Formula & Symmetry & System & Functional & Remark & Result & experiment \\
\hline
La2PdCu3As4 & C222 & Au_Cu (4-fold site), 1 in 9 & r²SCAN & - & ΔE_sub 0.16 eV & - \\
(11-20)-oriented CuZnOS surface & P3m1 & 8.3 Å film & PBEsol+DMFT & - & largest lasting magnetic moment of any d shell in the paramagnetic regime 0.079 μB; largest instantaneous d-shell moment m_inst 0.577 μB; ratio of the quasiparticle effective mass to the band mass 1.065 & - \\
Mg2LaInSi & I4mm & Pb_Mg, 1 in 10 & vdW-DF-cx & - & near-Fermi-level density of states (DOS, window half-width ≈ 0.4 eV) 0.490 states/eV per atom & - \\
Y2PtPd3In2 & P3m1 & Pb substituting for In (next to 6 Pd), 1 in 8 & N12 & - & near-Fermi-level density of states (DOS, window half-width ≈ 0.4 eV) 0.563 states/eV per atom & - \\
B2 TaRu & Pm-3m & - & GGA-PBEsol & - & average volume per atom 15.5 A^3/atom & volume = 16.19 Å³/atom (diffraction) \\
(11-20)-oriented LaAuAs surface & P6_3/mmc & 4.4 Å film & N12 & - & vacuum work function 3.56 eV & - \\
Cs3Ag3P2 & R-3m & Cs_i×, 32-atom cell, from the pure elements & GGA-PBEsol & doubtful & energy of formation 2.23 eV & - \\
(11-20)-oriented Y3N2 surface & R-3m & 3.5 Å film & GAM & doubtful: it includes the strain energy of another functional's geometry & E_surf 0.91 J m⁻² & - \\
ZrNbMn4 & P-3m1 & (10-10) surface, 4.2 Å film & HSE & - & near-Fermi-level density of states (DOS, window half-width ≈ 0.2 eV) 0.703 states/eV per atom; degree of spin polarisation around EF -9.51 %; maximum local spin moment 4.297 μB & - \\
AgIn5S4Se4 & P-42m & v_In× (next to 4 S), 28-atom cell & HISS & - & calculated energy gap between occupied and unoccupied states 0.000 eV & - \\
Hf3Ge2 & P4/mbm & Rh_Ge, 1 in 12 & r²SCAN & - & ΔE_sub 0.79 eV & - \\
MoAl5 & R-3c & Ag substituting for Mo, 12.5% Ag & r²SCAN & - & near-Fermi-level density of states (DOS, window half-width ≈ 0.4 eV) 0.291 states/eV per atom & - \\
CoPd2PtNi8B4 & Cm & - & GGA-PBEsol & - & net spin moment 0.08 μB per atom & - \\
hexagonal lanthanum(III) bromide & P6_3/m & v_Br×, 24-atom cell & r²SCAN & - & total spin moment ms of the cell 1 μB; maximum local spin moment 0.181 μB & - \\
Bi2Si3O9 & P6_3/m & Li_Bi, 1 in 4 & r²SCAN & - & lattice constant a 6.731 Å; unit-cell edge length c 9.820 Å; mean dopant-site bond length (CN = 3) 2.028 Å; change in average atomic volume -0.657 % & - \\
TiCo2Al2 & R3m & - & mBEEF & doubtful: it includes the strain energy of another functional's geometry & E_f -0.17 eV per atom & - \\
Nb8RuAl3C4 & Imm2 & Ta substituting for Nb (site 3 of 4), 12.5% Ta & HISS & - & near-Fermi-level density of states (DOS, window half-width ≈ 0.4 eV) 0.273 states/eV per atom & - \\
platinum diselenide & R-3m & isolated sheet, 3 layers & HSE06+D3 & - & mean distance to the closest neighbouring atom 2.493 Å; thickness between the outermost atoms 14.21 Å; average interlayer spacing 5.799 Å & - \\
LaY4Al2 & R-3m & - & TM & - & near-Fermi-level density of states (DOS, window half-width ≈ 0.2 eV) 0.875 states/eV per atom & - \\
YNbSi & I4/mmm & - & GGA-PBEsol & - & lowest optical phonon frequency at Γ (imaginary shown as negative) 116.3 1/cm & - \\
Co4Pd3 & P3m1 & - & HSE & - & near-Fermi-level density of states (DOS, window half-width ≈ 0.4 eV) 0.430 states/eV per atom; degree of spin polarisation around EF -46.16 %; maximum local spin moment 2.374 μB & - \\
BaMgZn2Al2 & P-3m1 & Zn_i×, 24-atom cell, from the pure elements & HSE & doubtful: it includes the strain energy of another functional's geometry & energy of formation 0.76 eV & - \\
Sn3Ge5SeTe7 & P1 & - & HSE & - & calculated widest DOS gap near the Fermi level EF 0.586 eV; calculated energy gap between occupied and unoccupied states 0.586 eV & - \\
Ti3V2C5 & C2/m & - & optB88-vdW & doubtful: it includes the strain energy of another functional's geometry & E_f -0.80 eV per atom & - \\